compound	symmetry	system	functional	remark	result	experiment
GaBAsSb	R3m	-	revPBE+D3(BJ)	-	direction-averaged hole mass mh (harmonic mean) 0.137 m₀	-
iron(II) chromate (FeCrO4)	-	ultrathin sheet, uniaxial strain of +3% in the sheet plane, transverse to the shortest primitive vector	PET-OMat-S (machine-learned potential)	-	elastic strain energy 1.472 meV/atom; σ2D (uniaxial, tensile positive) 0.554 N/m	-
Cu3Ge	P-6m2	+1.5% biaxial strain in the (0001) plane	PBEsol	-	out-of-plane strain normal to (0001) -1.300 %	-
Chevrel-phase Mo6PbS8	-	+2.4% (0001) biaxial strain, out-of-plane dimension fixed	PBEsol	doubtful	density of electronic states g(E) within roughly 0.4 eV on either side of the Fermi level 0.502 states/eV per atom	-
MnFeO3	R3c	at 6 GPa	PBEsol	-	atomic volume 8.5 Å³ per atom	-
HfSn3O8	Pmmm	-	PBEsol	-	computed band gap Eg 1.26 eV	-
La2BAlO6	P4/mmm	-	PET-OMat-S (machine-learned potential)	-	lowest Γ-point phonon frequency excluding acoustic modes (imaginary reported as negative) -739.2 cm-1	-
Zr3Mo4CrN8	P3m1	-0.8% uniaxial strain along [0001]	PBEsol	doubtful	atomic volume 10.3 Å³ per atom	-
Sn2PtS4Se2	-	ultrathin sheet, both in-plane lattice constants changed by -0.8%	r2SCAN	-	ionization potential (IP) 6.51 eV	-
lead(II) sulfate (PbSO4)	Pmn2_1	-	SevenNet-0 (machine-learned potential)	without LO-TO splitting	highest phonon wavenumber at q = 0 (without LO–TO splitting) 1047 cm-1	PbSO4 (Pnma): highest zone-centre phonon 1157 cm⁻¹ (Raman)
fluorite-type germania	-	-	r2SCAN+D3(BJ)	doubtful: it includes the strain energy of another functional's geometry	formation energy per atom -1.10 eV per atom	GeO2 (phase not stated): formation enthalpy -129.2 kcal/mol, or -1.868 eV/atom (298 K, apparently amorphous form, calorimetry)
WSiGe	P3_212	+1.5% [0001] uniaxial strain, lateral dimensions fixed	r2SCAN	-	average distance from each atom to its closest neighbor 2.635 angstrom; min. W–1NN distance 2.637 angstrom; maximum distance from W to its first-shell neighbors 2.744 angstrom	-
PdCoOTe	R3m	cell parameters taken from PdCoOSe	PBE	-	magnetic moment per atom 0.55 Bohr magnetons per atom	-
zirconium disulfide (ZrS2)	Pca2_1	-	PBEsol	-	computed band gap Eg 0.82 eV	ZrS2 (P-3m1): band gap 1.82 eV
ZnMnSe2	R3m	-	PBE	-	computed band gap Eg 0.18 eV	-
LiInPI	R3m	-	PBE+D3(BJ)	-	formation energy per atom -0.63 eV per atom	-
PbZn3S4	P3m1	on the lattice of CdZn3S4	B3LYP	-	computed band gap Eg 2.15 eV	-
EuGaAl3	I-4m2	+1% biaxial strain in the (001) plane	PBEsol	-	lattice constant a 4.356 angstrom; cell length c 10.83 angstrom; density 4.891 g/cm3; average distance from each atom to its closest neighbor 2.717 angstrom; min. Al–1NN distance 2.512 angstrom; maximum distance from Al to its first-shell neighbors 2.617 angstrom	-
WSSe	-	sheet, +1.5% biaxial strain in its plane	SCAN	doubtful	ionization potential (IP) 6.00 eV	-
In3GaTe2Se2	P3m1	-	PBE+D3(BJ)	doubtful: the gap is so narrow that the bands may be inverted	electron effective mass 0.05 m₀	-
Sn2Ge5Si	Fmm2	-	LDA	-	energy per atom referenced to the I-4 atomic arrangement 21.64 meV/atom	-
CoNbS4	P-6m2	-	r2SCAN+rVV10	-	density of electronic states g(E) within roughly 0.2 eV on either side of the Fermi level 0.727 states/eV per atom	-
ZnMnTe2	Pmmm	-	PBE	-	magnetic moment per atom 0.00 Bohr magnetons per atom	-
PbFe2O3	P21/m	-	PBE+U	-	maximum spin magnetic moment on a single atom 3.700 μ_B	-
GaAl5P6	Cm	-	GFN1-xTB (tight binding)	-	atomic volume 21.6 Å³ per atom	-
baddeleyite-type titanium dioxide	P2_1/c	under biaxial strain of -0.5% in the (010) plane	revPBE	-	computed direct gap Eg,dir 2.294 eV	unstrained TiO2 (anatase, I41/amd): smallest direct gap 3.98 eV (experiment quoted from earlier work)
CsCl-type IrAl	-	-	r2SCAN	-	lattice constant a 2.994 angstrom; density 13.56 g/cm3; average distance from each atom to its closest neighbor 2.593 angstrom; min. Al–1NN distance 2.593 angstrom; maximum distance from Al to its first-shell neighbors 2.593 angstrom	a = 2.988 Å (B2, Ir-rich, nominal 49 at.% Al, ingot alloy, XRD), density 13.709 g/cm³ (X-ray)
FePI	Pmn2_1	+2% [010] uniaxial strain, lateral dimensions fixed	GW (G0W0@PBE)	-	computed band gap Eg 0.61 eV	-
NaCuS	P4/nmm	under biaxial strain of +3% in the (001) plane	PBEsol	-	atomic volume 16.9 Å³ per atom	-
MgPtAs2	R3m	-	PBEsol	-	computed band gap Eg 0.00 eV	-
MgCd2ZnSe4	I-4	-1.2% biaxial strain in the (001) plane	WC	-	electron effective mass 0.10 m₀	-
tetragonal YC2	I4/mmm	-	LDA	-	computed band gap Eg 0.00 eV	band gap 0 eV (a metal, no gap)